Simulation summary

NiCr2S4 (space group C2/m); LDA; net spin moment: 0.6 μB/atom
MnPtPdNi5 (space group P4/mmm); TM; net spin moment: 0.9 μB/atom
MnCo$_{2}$Ge (space group Fm-3m, cubic), ε$_{biax}$ = -0.8% in the (001) plane; TASK; net spin moment: 1.3 μB/atom [expt.: unstrained MnCo2Ge (Fm-3m): saturation moment per atom = 1.27 μB (magnetisation measurement)]
CaRuPb$_{2}$O$_{6}$ (space group R-3, rhombohedral), R-3 atomic arrangement with 50% mixed pairs; HSE06; net spin moment: 0.2 μB/atom
Cu$_{2}$CrGeSe$_{4}$ (space group I-42m, tetragonal), ε$_{biax}$ = -1.5% in the (001) plane; r²SCAN; net spin moment: 0.5 μB/atom
Ta$_{3}$MnFe$_{2}$ (space group P4/mmm, tetragonal); r²SCAN (remark: doubtful); net spin moment: 0.3 μB/atom
Mg$_{2}$Co$_{2}$Ge (space group P4/mbm, tetragonal); TASK (remark: doubtful); net spin moment: 0.0 μB/atom
Sc4TiMnCu6 (space group P-3m1); BEEF-vdW (remark: doubtful); net spin moment: 0.1 μB/atom
K$_{2}$FeRuO$_{6}$ (space group R3m, rhombohedral), -0.5% [0001] uniaxial strain; OFR2; net spin moment: 0.2 μB/atom
ScPd$_{2}$Ni (space group P4/mmm, tetragonal), magnetic moments reversed on every other (110) plane; r²SCAN; net spin moment: 0.0 μB/atom
Zn$_{2}$SbFe$_{3}$O$_{8}$ (space group R-3m, rhombohedral); rev-vdW-DF2; net spin moment: 0.9 μB/atom
Fe13Ge3 (space group Pm-3m); HSE06; net spin moment: 2.3 μB/atom
CoNiAg$_{2}$ (space group P-6m2, hexagonal); r²SCAN; net spin moment: 0.6 μB/atom
YRuO3 (space group Pnma); HSE06; net spin moment: 0.2 μB/atom
U$_{2}$RuGa$_{8}$ (space group P4/mmm, tetragonal), +0.8% [001] uniaxial strain; HSE06 (remark: not the ground state; doubtful); net spin moment: 0.5 μB/atom
TaRuCoGa (space group F-43m, cubic), (111) biaxial strain, ε$_{∥}$ = +2%, ε$_{⊥}$ = 0; LDA; net spin moment: 0.2 μB/atom
BaIrSiO$_{6}$ (space group P312, trigonal); PBEsol+SOC; net spin moment: 0.1 μB/atom
Y$_{2}$Mn$_{2}$Ga$_{2}$C (space group C2/m, monoclinic); PBEsol; net spin moment: 0.1 μB/atom
FeGa$_{2}$Al$_{6}$ (space group P-62m, hexagonal), ++− spin pattern; LDA (VWN); net spin moment: 0.0 μB/atom
PbRuO3 (space group Pnma), at 8 GPa; LDA; net spin moment: 0.0 μB/atom
Fe$_{2}$MnNi (space group Fm-3m, cubic), constrained to the Fe$_{2}$MnPt lattice; PBEsol+SOC; net spin moment: 2.4 μB/atom
Pd6NiBi (space group P4/mmm), +1% uniaxial strain along [001]; r²SCAN; net spin moment: 0.3 μB/atom
Ca$_{3}$CoO (space group Pm-3m, cubic), parallel spins; r²SCAN; net spin moment: 0.2 μB/atom
MnIrCoAl (space group P4/nmm, tetragonal); PBEsol; net spin moment: 1.0 μB/atom
Fe$_{2}$Ni (space group P-3m1, trigonal), ε$_{biax}$ = -3% in the (11-20) plane; LDA; net spin moment: 1.7 μB/atom
Mg6FeCoC8 (space group P-1); PBEsol; net spin moment: 0.1 μB/atom
Mn$_{2}$CoGe (space group P4/mmm, tetragonal); HSE06 (remark: doubtful: it relaxed to a cell whose proportions differ from the given one's by over 8%); net spin moment: 2.6 μB/atom [expt.: Mn2CoGe (F-43m): saturation moment per atom = 0.7475 μB (polycrystal, 5 K, SQUID)]
tetragonal URh₂Ge₂ (space group I4/mmm); rVV10; net spin moment: 0.0 μB/atom
Fe$_{4}$Pd$_{3}$Ni (space group I4/mmm, tetragonal), ε$_{biax}$ = -0.8% in the (001) plane; r²SCAN; net spin moment: 1.7 μB/atom
tetragonal UPd₂Ge₂ (space group I4/mmm); LDA (VWN) (remark: not the ground state); net spin moment: 0.4 μB/atom
Ni$_{4}$Se (space group I-42m, tetragonal), constrained to the Pd$_{4}$Se lattice; r²SCAN; net spin moment: 0.4 μB/atom
Cs$_{2}$MnCl$_{4}$ (cesium tetrachloromanganate(II)) (space group I4/mmm, tetragonal); LDA+U (remark: not the ground state); net spin moment: 0.7 μB/atom